Calculated properties

Ge₄Si₅Sn₃ (space group P31m) by MACE-MPA-0 (machine-learned potential) → G_H 31.62 GPa, Hill-averaged Young's modulus 81.86 GPa, maximum zone-centre vibrational frequency of the computational cell 321.3 1/cm, mixing energy relative to SnGe₃ and SnSi₃ in the P3m1 structure 13.71 meV per atom, polycrystalline Poisson's ratio ν (Hill average) 0.294, Vickers hardness (empirical model) 4.775 GPa
zircon-type hafnium silicate(110) surface, 4.7 Å thick film by GGA-PBEsol → E_vac − E_CBM 3.89 eV
As (space group Cmce), sheet, 3 layers by DFT-LDA → average DOS within approximately ±0.2 eV of the Fermi level 0.070 states/eV per atom
GaHfLi(11-20) surface (space group P-6m2), 6.6 Å thick film by GGA-PBE → mean nearest-neighbour (NN) spacing 2.632 Å, distance between the top and bottom atomic planes of the slab 5.188 Å, shortest interatomic distance 2.447 Å
hcp Ru (space group P63/mmc), (0001) surface, 4.3 Å film by PET-OMat-S (machine-learned potential) → surface energy γ 2.37 J/m^2
wurtzite mercury sulfide (space group P6₃mc) by HSEsol → calculated width of the largest electronic gap close to E_F 0.393 eV, calculated E_LUMO − E_HOMO 0.393 eV; vs measured: HgS (phase not stated): band gap = 2.0 eV (pigment vermilion)
HfOs (space group Pm-3m) by MACE-MPA-0 (machine-learned potential) → volume per atom 17.2 A^3/atom; vs measured: volume = 16.99 Å³/atom (diffraction)
Ga₃In₂P₂Sb₃ (space group Imm2) by r²SCAN → ρ 5.266 g cm⁻³, mean nearest-neighbour (NN) spacing 2.498 Å, cell parameter a 4.283 Å, unit-cell edge length b 21.10 Å, lattice constant c 6.045 Å, average bond length from In to its 4 closest atoms 2.698 Å
NiCu6 (space group C2/m), (100) surface, 12.6 Å film by DFT-LDA (remark: doubtful: it includes the strain energy of another functional's geometry) → surface energy γ 2.04 J/m^2
palladium disulfide (PdS₂) (space group Pbca), neutral antisite Pd on the S sublattice (Pd_{S}), supercell size: 24 atoms by GGA-PBE (remark: doubtful: the average over energy may be far from the value at the Fermi level itself, and can even change the other way) → average DOS within approximately ±0.4 eV of the Fermi level 0.277 states/eV per atom
Hf2Se3Te (space group P3m1), As substituting for Se (site 2 of 3), 1 in 12 by PET-OMat-S (machine-learned potential) (remark: doubtful: it includes the strain energy of another functional's geometry) → substitutional energy 1.96 eV
AsGa₃PSb (space group Cm) by GGA-PBEsol → volume per atom 23.5 A^3/atom
Si₄Sn (space group R3m), Co at the Si position (Co_{Si}) (site 8 of 8), on 1 of 32 sublattice sites by GGA-PBEsol (remark: doubtful) → total magnetic moment per cell 0.111 μ_B, max. atomic spin moment m_s 0.077 μ_B
CdO₄Zn₃(010) surface (space group Cm), 6.6 Å thick film by PBE0@PBE → calculated energy gap 3.44 eV; vs measured: CdO4Zn3 (alloy, P63mc): band gap = 2.46 eV (film, near-band-edge luminescence)
AsCuNa(11-20) surface (space group P6₃/mmc), 6.1 Å thick film by GGA-PBE → mean nearest-neighbour (NN) spacing 2.538 Å, distance between the top and bottom atomic planes of the slab 4.189 Å, shortest interatomic distance 2.261 Å
Cu₃Ni (space group Pm-3m) by EAM (force field) → elastic Debye temperature θ_D 370.8 K
Cs2Au2Br3Cl3 (space group Fmm2), (110) surface, 16.1 Å film by vdW-DF2 (remark: doubtful: the k-mesh, or the interpolation on it, may be too coarse) → ionization potential (IP) 6.69 eV
L10 PdPt by r²SCAN (remark: doubtful) → average DOS within approximately ±0.4 eV of the Fermi level 1.489 states/eV per atom
BrMoTe₄ (space group P-1), ultrathin sheet, 1-layer by HSE06@PBE → calculated energy gap 1.59 eV
O₅Ti₄(100) surface (space group I4/m), 10.0 Å thick film by GGA-PBE → workfunction 2.51 eV
MoSi₈TiW₂ (space group P-1) by GGA-PBE → volume per atom 13.8 A^3/atom
NOTa(110) surface (space group C2/m), 11.1 Å thick film by GGA-PBEsol → surface energy γ 0.93 J/m^2
HgO₂Zn(11-20) surface (space group P3m1), 10.0 Å thick film by PBE+D3 → ionization potential (IP) 5.86 eV
AlInN₄Sc₂ (space group Cmmm) by revPBE → volume per atom 11.3 A^3/atom
zinc-blende cadmium oxide by GGA-PBE → calculated E_LUMO − E_HOMO 0.000 eV
AlAsGa₂P₂(11-20) surface (space group P3m1), 5.9 Å thick film by PBE0@PBE → E_vac − E_CBM 4.50 eV
SiGe3 (space group P3m1) by Tersoff (force field) → alloy formation energy referenced to the P63/mmc phases of silicon and germanium 6.955 meV per atom
GeNiPd (space group P4/nmm), Fe at the Pd position (Fe_{Pd}), with 12.5% iron by PW91 → average DOS within approximately ±0.4 eV of the Fermi level 0.323 states/eV per atom, spin polarisation near the Fermi level -32.02 %, total magnetic moment per cell 1.264 μ_B, max. atomic spin moment m_s 1.827 μ_B
Si₄TiV (space group F222) by PET-OMat-S (machine-learned potential) → lowest zone-centre optic mode frequency (negative when imaginary) 190.8 1/cm
D019 Cd₃Mg(0001) surface (space group P6₃/mmc), 10.0 Å thick film by GGA-PBEsol → workfunction 4.07 eV
CsCl-type HgLa(110) surface, 8.3 Å thick film by PET-OMAD-S (machine-learned potential) → surface energy γ 0.65 J/m^2
MgTlY (space group P-62m) by GGA-PBE → average DOS within approximately ±0.4 eV of the Fermi level 0.346 states/eV per atom